PdS2Cl6 (P-1) / r2SCAN+rVV10 / net spin moment 0.00 μB per atom
sinoite (Si2ON2) / PBEsol / density 2.78 g cm⁻³ [experimental value: density = 2.81 g/cm³ (orthorhombic, theoretical (full) density)]
double perovskite NaLa2RuO6 / r2SCAN+rVV10 / net spin moment 0.00 μB per atom
Li1 Pt1 (P-6m2) / r2SCAN / modulus of rigidity 56 GPa / tensile modulus 145 GPa
Mn7Ir6 (I4/mmm) / r2SCAN / largest atomic magnetic moment 3.62 Bohr magnetons / magnetization 0.00 T / magnitude of the spin polarization at the Fermi level 0.0 % / E(lowest non-FM order) − E(FM) -238.4 meV per magnetic atom
Cl1 Nb1 S1 (R3m) / r2SCAN / formation energy per atom -1.44 eV atom⁻¹
Pt1 S2 Se2 Zr1 (P-3m1) / r2SCAN+rVV10 / formation energy per atom -1.12 eV atom⁻¹
δ-CsPbI3 (Pnma) / r2SCAN+rVV10 / volume per atom 44.4 Å³/atom [experimental value: volume = 44.51 Å³/atom (295 K, diffraction)]
Mn1 O6 Te2 (P2_1/c) / PBE / net spin moment 0.00 μB per atom
As2 Co3 O9 Rb2 (C2) / r2SCAN / density 4.62 g cm⁻³ / atomization energy per atom 4.34 eV atom⁻¹
As1 K1 Te2 Y2 (P-3m1) / PBE / calculated band gap 0.31 eV
Bi1 Ca3 I3 S3 (R-3m) / r2SCAN+rVV10 / volume per atom 30.4 Å³/atom
Ba1 Bi2 O6 (P-31m) / GW (G₀W₀@HSE06) / calculated band gap 3.64 eV [experimental value: optical gap = 2.6 eV (diffuse reflectance)]
Ni3 Rb1 S4 Tl1 (Cmmm) / r2SCAN+rVV10 / density 5.26 g cm⁻³ / energy relative to the most stable decomposition products 8 meV per atom / atomization energy per atom 4.03 eV atom⁻¹
C1 Co1 Fe2 Zn1 (P4/mmm) / PBE / largest atomic magnetic moment 1.33 Bohr magnetons / magnetization 0.71 T / magnitude of the spin polarization at the Fermi level 61 % / E(lowest non-FM order) − E(FM) 39 meV per magnetic atom
antifluorite Li2Te (Fm-3m) / HSE06's gap, shifted by Allen-Heine-Cardona theory (PBEsol) and a learned potential's expansion (of a structure that only it relaxed) / calculated energy gap (T = 300 K) 3.03 eV